When Zr₂Ta₃Ge₄ [P2₁/c] is calculated with r2SCAN meta-GGA, the magnetic moment per atom is 0.00 μ_B/atom.

When the (130) surface of ThSn2 [Cmcm] is calculated with r2SCAN meta-GGA, the work function is 3.80 eV.

We ran DD-r2SCANH with spin-orbit coupling on Ca₂SnO₄ [Pbam] and found that its theoretical band gap Eg is 5.78 eV. Measurements on it find a band gap of 5.05 eV.

When CaAl₂SiN₄ [I4̄2m] is calculated with HSE06 hybrid DFT, the theoretical band gap Eg is 4.58 eV.

We ran r2SCAN meta-GGA on Ti₃Nb₂B₆ [Cmmm] and found that its theoretical band gap Eg is 0.00 eV.

We ran HSE06, as a correction to r2SCAN+rVV10 on the (110) surface of Zn4TeS3 [P-43m] and found that its ionisation potential at the HSE06 level is 6.24 eV and its hybrid-functional (HSE06) electron affinity at the most stable facet is 3.92 eV.

When Mg₂HgTe₃ [I4̄m2] is calculated with r2SCAN meta-GGA, the B0 is 38 GPa.

When Cu₂TiTe₃ [C2/m] is calculated with r2SCAN meta-GGA, the cell volume per atom is 23.7 Å3/atom. Experiment gives it a volume of 23.34 Å³/atom (diffraction).

We ran HSE06 hybrid DFT on Nd₂Zr₂O₇ [Fd3̄m] (remark: 4f levels left out) and found that its theoretical band gap Eg is 5.11 eV.

We ran r2SCAN meta-GGA on tetragonal Ta₅Si₃ and found that its ΔHf is -0.62 eV per atom. In the lab, it shows a formation enthalpy of -76 kcal/mol (298 K).

We ran HSE06+D3 on AgCuHgGeTe₄ [I4̄] and found that its magnetic moment per atom is 0.00 μ_B/atom.

When a (101̄)-oriented Ca₂YNbO₆ surface [P2₁/c] is calculated with r2SCAN meta-GGA, the E_surf is 1.17 J/m2.

We ran HSE06 with spin-orbit coupling where it matters, over all directions on Sr2MgWO6 [I4/m] and found that its electron effective mass m* is 1.45 m0.

When NiCN₂ [R3̄m] is calculated with HSE06 hybrid DFT, the theoretical band gap Eg is 3.01 eV.

When SrCdGa₃ [I4̄m2] is calculated with r2SCAN+rVV10, the elongation of the crystal's equilibrium form is 1.08, the flatness of the Wulff construction is 1, the percentage area of the main crystallographic form in the equilibrium habit is 42 %, the area-averaged γ of the equilibrium crystal shape (ECS) is 0.97 J/m2, the formation energy of a 5 nm nanoparticle is -0.275 eV per atom and the Wadell sphericity of the Wulff polyhedron is 0.96.

When a (011̄1)-oriented surface of silver subfluoride (Ag₂F) is calculated with r2SCAN+rVV10, the E_surf is 0.83 J/m2.

We ran r2SCAN+rVV10 on ZrCl₄ [Pca2₁] and found that its density ρ is 2.86 g/cc, its formation energy ΔEcp relative to the most competing phases is -430 meV atom⁻¹ and its E_coh per atom is 4.38 eV per atom. Experimentally, ZrCl4 (P2/c) has a cohesive energy of 4.28 eV per atom (heats of formation). Experimentally, ZrCl4 (monoclinic, P2/c) has a density of 2.803 g/cm³ (288 K).

We ran r2SCAN meta-GGA on a (001)-oriented W₁₃Mo₃ surface [Amm2] and found that its E_surf is 3.43 J/m2.

When Ag₃Ge₅P₆ [I4̄3m] is calculated with HSE06 hybrid DFT, the theoretical smallest direct band-gap energy Eg,dir is 0.94 eV, the density ρ is 5.21 g/cc and the formation energy ΔEcp relative to the most competing phases is -15 meV atom⁻¹. Experimentally, it has a band gap of 0.76 eV (single crystal, p-type).

When CaTa₂O₆ [P3̄1m] is calculated with HSE06 hybrid DFT, the theoretical band gap Eg is 5.85 eV. In the lab, CaTa2O6 (phase not stated) shows a band gap of 4.0 eV.

When Nb₅SiB₂ [I4/mcm] is calculated with r2SCAN meta-GGA, the magnetic moment per atom is 0.00 μ_B/atom.

When a neutral missing platinum atom (v_Pt) in WMnPt₆ [P4/mmm] is calculated with r2SCAN meta-GGA, the total magnetic moment change ΔM upon vacancy formation is 0.00 Bohr magnetons.

We ran r2SCAN meta-GGA on Bi₃O₂F₅ [Pnma] and found that its cell volume per atom is 14.7 Å3/atom.

When BaMo3Te3 [P63/m] is calculated with r2SCAN+rVV10, the cell volume per atom is 25.9 Å3/atom.

When a (112)-oriented Ir₄Ge₅ surface [P4̄c2] is calculated with HSE06, as a correction to r2SCAN+rVV10, the ionization energy of the lowest-energy surface (HSE06) is 4.45 eV and the electron affinity χ calculated with HSE06 is 4.01 eV.

We ran r2SCAN meta-GGA on InSbTe₃ [R3m] and found that its ion-clamped dielectric constant (r²SCAN) is 23.85.

We ran r2SCAN+U on NiGe(BO₃)₂ [R3̄] and found that its frequency of the lowest-lying optic mode at the zone centre is 236 1/cm.

When NiAuIn [P6₃/mmc] is calculated with r2SCAN meta-GGA, the ΔHf is -0.07 eV per atom.

We ran the study of adsorption in BEEF-vdW (on RPBE's structures) on a (001)-oriented Ti₅VC₃ surface [C2/m] (slab: large) and found that its standard deviation of the hydrogen adsorption energy over the BEEF-vdW ensemble is 0.09 eV.

We ran r2SCAN+rVV10 on TaFeP [Pnma] and found that its G-modulus is 163 GPa and its Young's modulus (Y) is 412 GPa.

When MgGa₂SiN₄ [Pmn2₁] is calculated with HSE06+D3, the theoretical smallest direct band-gap energy Eg,dir is 4.74 eV, the theoretical band-gap energy (incl. SOC) is 4.67 eV, the density ρ is 4.81 g/cc and the formation energy ΔEcp relative to the most competing phases is 5 meV atom⁻¹.

We ran r2SCAN+rVV10 on the (100) surface of BaCaTe4 [P4/nbm] and found that its E_surf is 0.54 J/m2.